A sheet of TaNbSeSTe2 was studied in PET-OMAD-S (machine-learned potential), where its E_f equals -0.69 eV per atom.
Within HSE03, ZnP₂ (zinc diphosphide) (I4₁22, #98) is found to have a calculated electronic band gap of 1.55 eV. In experiments on ZnP2 (β), the band gap is 1.6 eV (single crystal, direct, forbidden transition, E perpendicular to c, optical absorption).
The (001) surface of GaTa4Se8 (F-43m) (15.5 Å film) was studied in r²SCAN+rVV10, where its work function φ equals 4.73 eV.
A (110) film of InP (about 8 Å thick, with N for the outermost P) was studied in HSE06 (remark: doubtful: the step to a band edge, which was taken from another method's bands, may not hold here), where its ionisation energy equals 5.37 eV.
A neutral Al-on-Ga antisite in GaAl5 (C2/m) (36-atom cell) was studied in LDA, where its N(E) within ~0.4 eV of E_F equals 0.407 states/eV per atom.
the NaYbS₂(11-20) surface (R-3m, #166) (slab thickness = 7.8 Å) was studied in PBE (remark: 4f levels left out), where its electron affinity (EA) equals 2.50 eV.
Within PBE, the point defect N_O (site 4 of 4) in BaSrTi₂O₆ (BST 50/50) (Cm, #8) (4.17% N doping) is found to have a net spin magnetization integrated over the cell of 1.003 μ_B.
Within r²SCAN, the point defect Cl_O (site 1 of 2) in SrCa₂Cu₃O₆ (P2/m, #10) (1 out of 12) is found to have a N(E) within ~0.4 eV of E_F of 0.158 states/eV per atom.
W₆C₅ (C2/m, #12) was studied in LDA, where its N(E) within ~0.4 eV of E_F equals 0.344 states/eV per atom.
W₃ZrGeSi₄ (Cm, #8) was studied in rev-vdW-DF2, where its E_f equals -0.02 eV per atom.
the D022 NbGa₃(100) surface (slab thickness = 3.8 Å) was studied in PBE (remark: doubtful: it includes the strain energy of another functional's geometry), where its specific surface energy equals 1.62 J m-2.
Within MS2, the body-centered tetragonal indium metal(101) surface (slab thickness = 16.6 Å) is found to have a work function φ of 3.93 eV. In experiments on In (I4/mmm), the work function is 4.09 eV (polycrystal, photoelectric effect).
Within PBE, the FeNi₆(100) surface (C2/m, #12) (slab thickness = 4.1 Å) is found to have a net magnetic moment μ of 1.02 μ_B/atom.
Within MACE-MPA-0 (machine-learned potential), the (11-20) surface of Ga3AsSb2 (P3m1) (4.2 Å film) is found to have a specific surface energy of 0.38 J m-2.
Within PBEsol, TiSiN₂O (Cm, #8) is found to have a calculated electronic band gap of 2.06 eV.
The point defect Ta_Ti in TiPtSi (I-4m2, #119) (12.5% Ta-doped, at a (001) biaxial strain of -0.8% (ordered structure's axes)) was studied in PBE, where its calculated widest DOS gap near the Fermi level E_F equals 0.864 eV and its calculated gap between the highest occupied and lowest unoccupied levels equals 0.000 eV.
The point defect Sn_In in ScInO₃ (R3c, #161) (1 out of 8) was studied in PET-OMat-S (machine-learned potential), where its ΔE_sub equals 0.16 eV.
The point defect P_O in a sheet of WO₂ (tungsten(IV) oxide) (12.5% P doping) was studied in MS2 (remark: doubtful), where its work function φ equals 6.71 eV.
The point defect Si_Ge[0] (site 1 of 6) in Ge₃Si₄ (P1, #1) (28-atom supercell, Si-rich conditions) was studied in rSCAN (remark: doubtful: it includes the strain energy of another functional's geometry), where its defect formation enthalpy ΔH_f equals 0.03 eV.
Within LDA, an atomically thin sheet of alpha-titanium nitride bromide (1-layer slab) is found to have an electron affinity (EA) of 5.95 eV.
Within PBE, BaTaO3 (Pm-3m) is found to have a calculated electronic band gap of 0.00 eV.
Within PBEsol, ZrTiO₄ (zirconium titanate) (I-4m2, #119) is found to have an a-axis length of 3.880 Å, a cell parameter along the c axis of 10.13 Å, a density of 4.421 g/cm3, an average nearest-neighbor distance of 1.976 Å and a shortest interatomic contact of 1.961 Å. Experimentally, ZrTiO4 (orthorhombic, Pbcn) has a density of 5.15 g/cm³ (theoretical density from unit cell).
Within PBEsol, the (100) surface of Ga2AlP3 (Imm2) (3.9 Å film) is found to have a calculated electronic band gap of 1.89 eV.
Within PBEsol, the (100) surface of MgTa2O6 (P42/mnm) (7.1 Å film) is found to have an ionisation energy of 8.01 eV.
Within PBE0@PBE, a sheet of ZnSnS2 (R3m) (4 layers) (remark: doubtful) is found to have an ionisation energy of 6.01 eV.
Within HSE06@PBE, rutile germanium(IV) oxide (P4₂/mnm, #136) is found to have a calculated smallest valence-to-conduction band gap at the same k-point of 3.624 eV. Measurements on it find a band gap of 4.68 eV (rutile).
Within r²SCAN+D3(BJ), the point defect Cl_S in 3R-Nb₂CS₂ (1 out of 14) is found to have a N(E) within ~0.4 eV of E_F of 0.285 states/eV per atom.
HfZr₃C₂N₂ (Cmmm, #65) was studied in PBEsol (remark: doubtful: it includes the strain energy of another functional's geometry), where its E_f equals -1.50 eV per atom.
the CuPt-type InAlP₂(11-20) surface (slab thickness = 4.1 Å) was studied in LAK, where its electron affinity (EA) equals 3.54 eV.
Within PET-OMat-S (machine-learned potential), fluorite-type lutetium dihydride is found to have a mean atomic volume of 10.5 Å3/atom. Experiment gives it a volume of 10.62 Å³/atom (diffraction).
The point defect Te_Br in KBr (potassium bromide) (R-3m, #166) ((111)-oriented, in-plane biaxial strain of -2.4%, 1 of 16 sites doped) was studied in TPSS, where its net spin magnetization integrated over the cell equals 1 μ_B and its maximum spin magnetic moment on a single atom equals 0.421 μ_B.
The point defect V_Cl[0] in LiAgCl₂ (R-3m, #166) (28-atom host supercell) was studied in PBEsol, where its average outward displacement of the defect's nearest neighbors equals -0.272 Å and its greatest distance moved by any host atom equals 0.780 Å.